Q: What does r2SCAN give for Zn4GaAlO7 in P63/mmc?
A: The mass per unit volume is 5.500 g/cm³, the ⟨dNN⟩ is 1.937 Å, the unit-cell parameter a is 3.157 Å, the cell length c is 32.89 Å and the average nearest-neighbor distance at the 6-coordinate Ga site is 2.060 Å.

Q: What does PBEsol give for tetragonal FeGa2HfMn in I-4m2 (remark: doubtful: the cell is unstable against strain in DFT)?
A: The elastic modulus C11 is 119.2 GPa, the elastic modulus C12 is 219.2 GPa, the elastic modulus C13 is 111.1 GPa, the elastic modulus C33 is 224.4 GPa and the elastic modulus C44 is 80.25 GPa.

Q: What does HSE06 give for monoclinic GdO4Y in Cm?
A: The calculated electronic band gap is 5.57 eV.

In experiments on CaH2 (Pnma), the volume is 12.23 Å³/atom (293 K, diffraction).
Q: What does SevenNet-0 (machine-learned potential) give for cubic CaH2 (calcium hydride) in Fm-3m (started as Pa-3)?
A: The mean atomic volume is 13.2 Å^3/atom.

Task: estimate the r2SCAN+rVV10 result for monoclinic C6H8I2N2Ni in P2/c.
Answer: mass per unit volume 2.698 g/cm³, ⟨dNN⟩ 1.291 Å, unit-cell parameter a 7.353 Å, cell parameter along the b axis 10.79 Å, cell length c 7.248 Å and β (conventional cell) 115.8 deg

Q: What does PBEsol give for orthorhombic FeNi5 in Pmmm (+1.12% shear strain between [001] and [010])?
A: The D(E) averaged from about 0.2 eV below to about 0.2 eV above EF is 1.150 states/eV per atom, the spin polarization near the Fermi level is -70.46 %, the maximum spin magnetic moment on a single atom is 2.639 μ_B, the strain energy is 0.619 meV per atom and the τ is 1.709 GPa.

Task: estimate the rev-vdW-DF2 result for As4S3Te3 in Cm (on the lattice of Sb4S3Te3) (remark: doubtful: the gap is so narrow that the bands may be inverted).
Answer: me* 0.23 m₀

Task: estimate the HSE06 result for In3Al3P5Sb in P3m1 (-1.5% biaxial strain in the (10-10) plane).
Answer: D(E) averaged from about 0.4 eV below to about 0.4 eV above EF 0.042 states/eV per atom